| Crystal | Symmetry | Case | Functional | Calculated electronic band gap [eV] | measured |
|---|---|---|---|---|---|
| cubic CaSrGe | No. 216 | - | HSE | 0.93 | - |
| trigonal AlGa<sub>4</sub>InP<sub>6</sub> | No. 156 | - | HISS | 2.27 | - |
| tetragonal SnNi<sub>3</sub> | No. 139 | - | HISS | 0.00 | SnNi3 (P63/mmc): band gap = 0 eV (metallic, no gap) |
| rhombohedral barium metatitanate | No. 160 | - | vdW-DF2 | 2.52 | BaTiO3 (P4mm): band gap = 3.3 eV (n-type) |
| monoclinic CoAuAg<sub>2</sub>O<sub>4</sub> | No. 6 | - | mBEEF | 0.89 | - |
| Al2C | P-3m1 | - | r²SCAN-L | 0.00 | - |
| trigonal Pb<sub>2</sub>GeSe<sub>2</sub>Te | No. 156 | - | GLLB-SC | 1.21 | - |
| Na2ZnCl4 | Cmmm | - | evGW0@r²SCAN | 7.42 | - |
| 4H-stannic sulfide | No. 186 | - | DD-r²SCANH | 2.35 | band gap = 2.22 eV (4-layer polytype, optical absorption) |
| tetragonal ordered Mg<sub>0.5</sub>Hg<sub>0.5</sub>S | No. 115 | - | GW (G₀W₀@r²SCAN) | 2.31 | - |
| Ta2MoW3 | Cmmm | - | optB88-vdW | 0.00 | - |
| CoPt3 | Pm-3m | +3% biaxial strain in the (001) plane | DFT-LDA | 0.00 | - |
| orthorhombic TlKS<sub>3</sub> | No. 36 | shear strain of +1.12% between the [001] and [010] directions | DSH | 2.31 | - |
| orthorhombic ordered RbBr<sub>0.75</sub>I<sub>0.25</sub> | No. 65 | - | WC | 3.88 | - |
| trigonal MgBe<sub>5</sub>S<sub>4</sub>Te<sub>2</sub> | No. 156 | - | HSE | 2.28 | - |
| hexagonal YHBrI | No. 186 | pressure: 2 GPa | evGW@r²SCAN | 5.25 | - |